Q: What does AM05 give for Ga$_{2}$AlBN$_{4}$ (R3m)?
A: The volume is 10 Å³/atom.

Task: estimate the DFT-PBEsol result for ordered Sn$_{0.5}$Ge$_{2.5}$Pb$_{2}$ (R3m).
Answer: volume 31 Å³/atom

Task: estimate the DFT-r2SCAN result for RbInC$_{2}$O$_{6}$ (R-3).
Answer: volume 14 Å³/atom

Task: estimate the r2SCAN+SOC result for AgAu5In2 (I4/mmm).
Answer: volume 18 Å³/atom

Task: estimate the DFT-HSE06 result for Tl$_{3}$VO$_{4}$ (Imm2).
Answer: volume 21 Å³/atom

Q: What does PET-OMAD-S (machine-learned potential) give for SrRh$_{2}$Sn$_{2}$ (I4/mmm)?
A: The volume is 22 Å³/atom.

Q: What does MACE-MPA-0+D3(BJ) (machine-learned potential) give for CaTaNO2 (I4/mcm, No. 140)?
A: The volume is 12 Å³/atom.

Q: What does DFT-PBEsol give for Ag$_{2}$HgSnS$_{3}$Se (Cm) (uniaxial [010] strain of +2%)?
A: The volume is 25 Å³/atom.

Task: estimate the vdW-DF3-opt2 result for HfZrO4 (P-4m2).
Answer: volume 11 Å³/atom

Task: estimate the revTPSS result for HfAu$_{5}$ (P-62m).
Answer: volume 17 Å³/atom

Q: What does DFT-HSE06 give for MnAu$_{2}$Ga (Fm-3m)?
A: The volume is 17 Å³/atom.

Task: estimate the HISS result for CoB (Pnma).
Answer: volume 7 Å³/atom
In the lab, it shows a volume of 7.86 Å³/atom (diffraction).

Q: What does PET-OMAD-S (machine-learned potential) give for Hf$_{2}$RuCu (Fm-3m)?
A: The volume is 17 Å³/atom.

Q: What does DFT-PBEsol give for K$_{2}$PbZnF$_{6}$ (Fm-3m)?
A: The volume is 17 Å³/atom.

Q: What does GAM give for K2Zn2AsSb (P-6m2)?
A: The volume is 32 Å³/atom.

Task: estimate the DFT-PBEsol result for NiAl (P6/mmm).
Answer: volume 14 Å³/atom
In experiments on NiAl (Pm-3m), the volume is 11.96 Å³/atom (diffraction).

Q: What does PET-OMat-S (machine-learned potential) give for Y2Se3 (C2/m)?
A: The volume is 29 Å³/atom.

Task: estimate the WC result for K$_{2}$Te (Fm-3m) (uniaxial [001] strain of +3%).
Answer: volume 45 Å³/atom
In experiments on unstrained K2Te (Fm-3m), the volume is 46.50 Å³/atom (diffraction).

Q: What does r2SCAN+D3(BJ)-ATM give for CaAlAsO (P6$_{3}$mc)?
A: The volume is 18 Å³/atom.

Task: estimate the DFT-r2SCAN result for VTi2SiC4 (P3m1).
Answer: volume 12 Å³/atom

Task: estimate the DFT-PBEsol result for GdCuO$_{2}$ (P6$_{3}$/mmc) (at a pressure of 1.5 GPa).
Answer: volume 16 Å³/atom

Task: estimate the HSE06+D3 result for SBr (Aea2) (at a pressure of 6 GPa).
Answer: volume 22 Å³/atom
As measured, SBr (Aea2) at ambient pressure has a volume of 30.02 Å³/atom (diffraction).

Task: estimate the DFT-r2SCAN result for NaCdP (F-43m).
Answer: volume 22 Å³/atom

Q: What does PET-MAD-S 1.6 (machine-learned potential) give for ordered MgSn$_{0.5}$Ge$_{0.5}$N$_{2}$ (I-4)?
A: The volume is 13 Å³/atom.

Task: estimate the DFT-PBEsol result for MgZn2Te3 (P3m1).
Answer: volume 30 Å³/atom

Q: What does DFT-r2SCAN give for wolframite-type InVO$_{4}$ (P2/c)?
A: The volume is 11 Å³/atom.
Experimentally, InVO4 (Cmcm) has a volume of 13.53 Å³/atom (diffraction).

Q: What does DFT-HSE06 give for ordered Sn$_{0.25}$Ge$_{0.75}$S$_{2}$ (P1)?
A: The volume is 27 Å³/atom.

Task: estimate the DFT (LDA) result for ordered Sn$_{1.25}$Si$_{0.75}$Pb (P3m1).
Answer: volume 32 Å³/atom

Task: estimate the PET-MAD-S 1.6 (machine-learned potential) result for Ag3AuTeSe (R3) (+1.6% biaxial strain in the (0001) plane).
Answer: volume 25 Å³/atom

Task: estimate the DFT-r2SCAN result for Sn2Be2SSe3 (P3m1).
Answer: volume 25 Å³/atom

Q: What does DFT-r2SCAN give for Sn$_{7}$STe$_{6}$ (R-3m)?
A: The volume is 31 Å³/atom.

Task: estimate the DFT-PBEsol result for InPOTeSe$_{2}$ (P1).
Answer: volume 26 Å³/atom